r²SCAN+rVV10 gives RhTe6 (R-3, No. 148) a net magnetic moment μ of 0.0 Bohr magnetons per atom.
r²SCAN fit to orders, mean field gives BaVHO2 (P4/mmm, No. 123) a molecular-field Néel point (fit to ordered spin states) of 611 K.
HSE06 gives Hg7Mn3F20 (R-3m, No. 166) an electronic band gap at the HSE06 level of 0.52 eV.
HSE06 predicts that LiMgAlAs2 (P-4m2) has a theoretical smallest direct gap of 1.50 eV.
r²SCAN+rVV10 predicts that KMg4BiAs2 (R-3m, No. 166) has a formation energy per atom of -0.7 eV atom⁻¹.
r2SCAN gives MgRh6As4 (P-6m2) a mass density of 9.37 g cm⁻³, a decomposition energy (negative if stable) of 24 meV per atom, a crystal binding energy relative to isolated atoms of 4.74 eV atom⁻¹ and a Fermi-level density of states of 0.44 per eV per atom.
PBE predicts that NpRh3Sn2 (P6/mmm, No. 191) has a formation energy per atom of -0.3 eV atom⁻¹.
r2SCAN predicts that BaSr2Bi2 (P-3m1, No. 164) has a net magnetic moment μ of 0.0 Bohr magnetons per atom.
r2SCAN gives CuFe(CN)3 (P-1, No. 2) a formation energy per atom of 0.4 eV atom⁻¹.
r²SCAN+rVV10 gives tantalum dioxychloride (Cmcm, No. 63) a net magnetic moment μ of 0.0 Bohr magnetons per atom.
PBE+D3 gives Si(NH3)H3I (P21/m, No. 11) a net magnetic moment μ of 0.0 Bohr magnetons per atom.
In experiments on Cr2F5 (C2/c), the ordered moment is 2.66 μB (for Cr, 2 K, neutron powder diffraction). r2SCAN gives chromium(II,III) fluoride (P-1, No. 2) a maximum atomic magnetic moment μ_max of 2.81 μB, a spontaneous magnetization of 0.00 T and an energy change from FM to the most stable non-FM ordering of -182 meV per magnetic atom.
PBEsol predicts that SrMnCl4 (I41/a, No. 88) (compare: mixture) has a PBEsol equilibrium volume of 25.20 Å3/atom, a PBEsol formation energy of -1.789 eV atom⁻¹ and a maximum local magnetic moment (PBEsol) of 4.14 μB.
r2SCAN gives MgGaAlO4 (Imma) a net magnetic moment μ of 0.0 Bohr magnetons per atom.
HSEsol gives Ag2TeSe2S (Cmc21, No. 36) a formation energy per atom of -0.1 eV atom⁻¹.
r2SCAN predicts that potassium germyl (R3m, No. 160) has a net magnetic moment μ of 0.0 Bohr magnetons per atom.